Calculated properties

Within MACE-MPA-0 (machine-learned potential), Fe₃NiAsP (space group Pmn2₁, No. 31) is found to have a bulk modulus B of 141 GPa. Within GGA-PBE, a Zn_Al center (site 1 of 2) in B₃Al₂P₅ (space group Cm, No. 8) (1 in 6) is found to have a cell parameter a of 5.942 Å, a b-axis lattice constant of 3.429 Å, a lattice parameter c of 14.86 Å, an average distance from the dopant site to its 4 nearest neighbors of 2.284 Å and a relative change in volume per atom of -1.135 %. Within GGA-PBEsol, a Pb_Al center in niobium aluminum antimonide Nb₆AlSb (space group Pm3̄, No. 200) (12.5% Pb) (remark: doubtful) is found to have a density of electronic states g(E) within roughly 0.4 eV on either side of the Fermi level of 0.982 states/eV per atom. The (100) facet of lead tin selenide PbSn₄Se₅ (space group I4/mmm, No. 139) (4.2 Å film) was studied in GGA-PBE (remark: doubtful: it includes the strain energy of another functional's geometry), where its surface formation energy equals 0.1 J/m^2. A V_P⁰ center (next to 2 Al and 2 Ga) in aluminum gallium phosphide AlGa₂P₃ (space group I4̄m2, No. 119) (30-atom cell) was studied in GGA-PBEsol, where its max. atomic spin moment m_s equals 0.104 Bohr magnetons. Within LDA, the (0001) surface of α-Ti (space group P63/mmc) (11.5 Å film) is found to have a surface formation energy of 2.2 J/m^2. In the lab, Ti (P63/mmc) shows a mean surface energy of 1.7 J/m². ordered AlSe₀.₅S₀.₅ (space group P6̄m2, No. 187) was studied in HSE, where its calculated width of the largest electronic gap close to E_F equals 2.011 eV and its calculated ε(lowest unoccupied) − ε(highest occupied) equals 2.011 eV. Sr₂Ba₂IrRhO₈ (space group Amm2, No. 38) was studied in GGA-PBEsol, where its mean atomic volume equals 14 Å³/atom. InGa₅P₃As₃ (space group Cm, No. 8) was studied in GGA-PBE (remark: doubtful: it includes the strain energy of another functional's geometry), where its formation energy from the elements equals -0.3 eV/atom. Within r²SCAN, a V_C⁰ center in Ge₅C (space group P3m1, No. 156) (24-atom cell, C-rich) is found to have a formation energy of -1.5 eV. Within LDA, the (112̄0) facet of AuAgIn intermetallic (space group R3m, No. 160) (6.2 Å film) (remark: doubtful: the k-mesh, or the interpolation on it, may be too coarse) is found to have a density of electronic states g(E) within roughly 0.2 eV on either side of the Fermi level of 0.404 states/eV per atom. a (110)-oriented fcc Pt surface (15.2 Å film) was studied in EAM (force field), where its surface formation energy equals 1.8 J/m^2. As measured, Pt (Fm-3m) has a mean surface energy of 2.28 J/m² (at the melting point). a (101̄0)-oriented hexagonal Na₃Bi surface (space group P6₃/mmc, No. 194) (4.7 Å film) was studied in LAK, where its ionization energy equals 2.8 eV. Within PBE+D3(BJ), a sheet of In2SeS (space group P63mc) (2 layers) is found to have a cleavage energy E_cl of 0.3 J/m^2. A neutral Si-on-Ta antisite in TiTaSi4 (space group F222) (48-atom cell, from the pure elements) was studied in SevenNet-l3i5 (machine-learned potential), where its formation energy equals 3.1 eV. The (112̄0) facet of tin silicide SnSi₅ (space group P3m1, No. 156) (6.0 Å film, hydrogen-capped) was studied in PET-OMAD-S (machine-learned potential), where its E_surf with the bulk solid and H₂ molecules as reference states equals 0.111 J/m^2. Zn substituting for Al in B2 AlNi (space group Pm-3m) (1 in 16) was studied in PET-OMat-S (machine-learned potential), where its substitutional energy equals 0.8 eV. Within GGA-PBEsol, a neutral Ge-on-Si antisite (4-fold site) in Si5C4Ge (space group I-4) (40-atom cell) is found to have a calculated width of the largest electronic gap close to E_F of 0.827 eV and a calculated ε(lowest unoccupied) − ε(highest occupied) of 0.827 eV. a (001)-oriented theta-Al₂O₃ surface (space group C2/m, No. 12) (11.0 Å film) was studied in rigid-ion Morse (force field), where its surface formation energy equals 2.4 J/m^2. Measurements on Al2O3 (phase not stated) find a mean surface energy of 0.905 J/m² (polycrystal). Within vdW-DF2, Fe₅Co₂PtNi₂ intermetallic (space group P4mm, No. 99) is found to have a density of electronic states g(E) within roughly 0.4 eV on either side of the Fermi level of 0.859 states/eV per atom, a spin polarisation near the Fermi level of -57.13 % and a max. atomic spin moment m_s of 2.779 Bohr magnetons. Within GGA-PBE, a Ga_Zn center in rock-salt ZnO (1 in 16) is found to have a substitutional energy of 0.2 eV. Within HSE, a (010)-oriented ordered AlP₀.₄As₀.₄Sb₀.₂ surface (space group Imm2, No. 44) (4.0 Å film) is found to have an ionization energy of 5.4 eV. a (112̄0)-oriented ordered Mg₂Si₀.₅Ge₀.₅ surface (space group R3̄m, No. 166) (6.7 Å film) was studied in PET-OMat-S (machine-learned potential), where its surface formation energy equals 0.8 J/m^2. The (101̄0) facet of tungsten titanium carbide WTiC₂ (space group R3̄m, No. 166) (5.2 Å film) was studied in LDA, where its work function Φ equals 4.6 eV. Within MACE-MPA-0 (machine-learned potential), the (110) surface of Pb6S5Se (space group P2/m) (11.1 Å film) is found to have a surface formation energy of 0.3 J/m^2. A Hᵢ⁰ center in ordered Sn₀.₁Si₀.₄Ge₀.₅ (space group I4̄, No. 82) (40-atom cell, from the pure elements) was studied in LDA (remark: doubtful: it includes the strain energy of another functional's geometry), where its formation energy equals 1.1 eV. CuAu-ordered Ga2SbAs (space group P-4m2) was studied in PET-MAD-S 1.6 (machine-learned potential), where its bulk modulus B equals 56 GPa. Within GGA-PBE, the strontium titanium oxide SrTiO₃ (space group R3m, No. 160) is found to have a mean atomic volume of 12 Å³/atom. In the lab, SrTiO3 (Pm-3m) shows a volume of 11.91 Å³/atom (diffraction). The (112̄0) facet of cesium cadmium phosphide CsCd₄P₃ (space group R3̄m, No. 166) (10.9 Å film) was studied in PET-OMAD-S (machine-learned potential), where its surface formation energy equals 0.5 J/m^2. A Mg_Sc center (4-fold site) in ordered ScGa₀.₅Al₀.₅O₃ (space group Cm, No. 8) (25% Mg) was studied in r²SCAN, where its cell parameter a equals 11.95 Å, its b-axis lattice constant equals 3.048 Å, its lattice parameter c equals 6.244 Å, its average distance from the dopant site to its 4 nearest neighbors equals 1.961 Å and its relative change in volume per atom equals -1.082 %. Within optB88-vdW, a Ge_In center (site 2 of 2) in indium gallium nitride InGa₂N₃ (space group P3m1, No. 156) (1 in 6) (remark: doubtful: it includes the strain energy of another functional's geometry) is found to have a substitutional energy of -0.2 eV. The (11-20) surface of CrN (space group P-6m2) (9.4 Å film) was studied in GGA-PBE, where its work function Φ equals 4.5 eV.